DFT results

Calculations on Pb4SSeTe2 in R-3m with r²SCAN yield a ΔE_f of -0.58 eV/atom. With TPSS, we obtain for ST12 germanium an optical absorption threshold at 10 per micron of 0.938 eV, a 589 nm reflectivity of 65.92 %, an index of refraction at 589 nm of 5.504, an Im(ñ) at 589 nm of 4.722, an index of refraction at 193 nm of 0.738 and an Im(ñ) at 193 nm of 2.538. In experiments on Ge (amorphous), the refractive index is 4 (long-wavelength limit). With PET-OMAD-S (machine-learned potential), we obtain for the Hf-Cu-Pd compound Hf₂CuPd in P2₁/m, #11 (4/4 superlattice) a ΔE_f of -0.41 eV/atom. Calculations on vanadium tin oxide (VSnO₄) in Cmmm, #65 (1/1 superlattice) with GGA-PBEsol yield a mean atomic volume of 10.9 Å³/atom. Calculations on samarium oxybromide (SmOBr) in P4/nmm, #129 with rev-vdW-DF2 yield a spin polarization around the Fermi energy of 99.99 % and a largest local spin magnetic moment μ_spin of 5.042 μB. With OFR2, we obtain for CsCl-type ScPd (remark: doubtful: it includes the strain energy of another functional's geometry) a ΔE_f of -0.89 eV/atom. In the lab, it shows a formation enthalpy of -178.6 kJ/mol (powder, direct synthesis calorimetry). With r²SCAN, we obtain for copper tin bismuth antimonide (Cu₄Sn₂BiSb) in P-6m2, #187 (1/1 superlattice) a mean atomic volume of 19.5 Å³/atom. Calculations on Pt3Rh3Mg4In2 in P4/mmm (1 + 1 superlattice) with HSE (remark: doubtful) yield a density of states within about 0.4 eV of the Fermi energy of 0.194 states/eV per atom. Calculations on the Ru-Pt compound Ru₂Pt₃ in R-3m, #166 with MS1 (remark: doubtful: it includes the strain energy of another functional's geometry) yield a ΔE_f of -0.01 eV/atom. With PET-OMat-S (machine-learned potential), we obtain for the La-Ce-Au-Ga compound La₂Ce₂Au₃Ga in Pmm2, #25 (1/1 superlattice) a Debye characteristic temperature from elastic data of 111.3 K. Calculations on the Ta-Ir compound TaIr₃ in P6₃/mmc, #194 with LAK yield a calculated E_g of 0.00 eV. With DFT-LDA, we obtain for rock-salt NbC in Fm-3m a mean atomic volume of 10.8 Å³/atom. Measurements on it find a volume of 11.16 Å³/atom (diffraction). With MACE-MPA-0 (machine-learned potential), we obtain for the Ti-Cd-Au compound Ti₂CdAu in Pmm2, #25 (3/3 superlattice) a Hill shear modulus of 42.87 GPa, a VRH Young's modulus of 114.3 GPa, a VRH Poisson's ratio of 0.333, a polycrystalline longitudinal elastic wave velocity v_l of 4.245 km/s, an aggregate shear-wave velocity V_S of 2.124 km/s and a Debye characteristic temperature from elastic data of 272.2 K. With r²SCAN, we obtain for the Zr-Ir-Ni compound Zr₂Ir₃Ni₃ in Pmmm, #47 a density of states within about 0.4 eV of the Fermi energy of 0.760 states/eV per atom. Calculations on CrFeSi2 in Fm-3m with GGA-PBEsol yield a ΔE_f of -0.34 eV/atom. With r²SCAN, we obtain for Zn2TaN3 in Cmc21 a lattice constant a of 9.815 Å, a cell parameter along the b axis of 5.743 Å, a c-axis lattice parameter of 5.387 Å, a calculated density of 7.738 g/cm^3, an average nearest-neighbor distance ⟨d_NN⟩ of 1.962 Å and a mean separation ⟨d⟩ between zinc and its 4 closest neighbors of 2.054 Å.